{"formula": "BeCdO2", "sg": "I-42d", "xc": "HSE03", "theoretical band gap [eV]": 2.7}
{"formula": "Ga2AlN3", "sg": "Pm", "xc": "HISS", "theoretical widest gap near the Fermi level [eV]": 4.587, "theoretical gap between filled and empty levels [eV]": 4.587, "experimental value": "Ga2AlN3 (alloy, P63mc): band gap = 4.09 eV (film, photoluminescence peak)"}
{"formula": "6R-TaSe2", "case": "Te-for-Se substitution (site 1 of 4), 1 of 16 replaced", "xc": "HSE06+D3(BJ)", "remark": "doubtful: the cells may differ in a second way, such as a distortion that only some of them made, so their differences needn't come from the stated change", "substitution energy [eV]": 0.6}
{"formula": "LaZnSi", "sg": "I4_1md", "case": "neutral Si vacancy, supercell of 30 atoms", "xc": "r2SCAN+D3(BJ)", "density of states within about 0.4 eV of the Fermi level [states/eV per atom]": 0.598}
{"formula": "TiCo2Si", "case": "(110) film, about 8 Å thick, with Fe for the outermost Co", "xc": "DFT (r2SCAN)", "work function [eV]": 4.4}
{"formula": "NaSi3Ge3", "sg": "Cmc2_1", "xc": "DFT (PBEsol)", "remark": "doubtful: the cell and its end members may not have kept one structure", "energy of mixing from NaSi6 and NaGe6 in the Cmcm structure [meV/atom]": 20.75}
{"formula": "1T'-TaTe2", "xc": "DFT (r2SCAN)", "remark": "doubtful: a reported test of magnetic order or of stability may not show what is said of it", "density of states within about 0.4 eV of the Fermi level [states/eV per atom]": 0.375}
{"formula": "In4Ga2N5As", "sg": "P1", "case": "Si-for-Ga substitution (4-fold site), 1 of 4 replaced", "xc": "DFT (PBEsol)", "density of states within about 0.4 eV of the Fermi level [states/eV per atom]": 0.155}